* YAl₅ (P4/mmm, #123): r2SCAN+SOC formation energy -0.13 eV per atom
* PdPtSn2 (Pmn21): DFT-r2SCAN mean distance from Pt to its 10 nearest neighbours 2.910 Å
* Mg2GaPN4 (Pmn21), -0.8% biaxial strain in the (001) plane: DFT-PBEsol lowest optical phonon at the zone centre (negative if imaginary) 148.7 cm⁻¹, mean electronic relative permittivity 4.699, long-wavelength refractive index (mean over directions) 2.168
* Cs2Na2HgAs2 (R-3m): evGW@r2SCAN calculated smallest direct gap 1.846 eV
* GaInLi₂S₄ (I4̄, #82): RPA@r2SCAN formation energy -1.25 eV per atom
* AuK₂Cs₃Sb₂ (R3̄m, #166), +2.4% biaxial strain in the (0001) plane, other dimensions held: DFT-PBEsol lowest optical phonon at the zone centre (negative if imaginary) 30.38 cm⁻¹, mean electronic relative permittivity 7.405, long-wavelength refractive index (mean over directions) 2.721
* HgCdBeS₃ (Cm, #8): DFT-r2SCAN (remark: without LO-TO splitting) highest zone-center phonon 538 cm⁻¹
* Pb₃SnSTeSe₂ (Pmm2, #25), -1% uniaxial strain along [100]: DFT-r2SCAN (remark: without LO-TO splitting) highest zone-center phonon 197 cm⁻¹
* AlNaS₂ (I4̄m2, #119): DFT-r2SCAN hole mass (harmonic mean over directions) 0.985 m_e
* SnO₂ (C2/m, #12): OFR2 volume 14.1 Å³ per atom; vs measured: SnO2 (P42/mnm): volume = 11.91 Å³/atom (diffraction)
* SnAlAgS₄ (I4̄, #82): BEEF-vdW calculated band gap 1.62 eV
* B2 AlNi: MVS calculated band gap 0.00 eV; vs measured: band gap = 0 eV (CsCl structure, metallic, no gap)
* CsCl-type AlTi: optB86b-vdW volume 15.9 Å³ per atom
* NiPtLa₂B₂N₂ (P4̄m2, #115): SevenNet-0 (machine-learned potential) (remark: without LO-TO splitting) highest zone-center phonon 975 cm⁻¹
* rhombohedral FeBiO₃: SCAN+rVV10 formation energy -1.50 eV per atom
* Ga₂Sb₂Te₅Se (Cm, #8), on the lattice of Ga2Al2Te5Se: B3PW91 calculated band gap 1.22 eV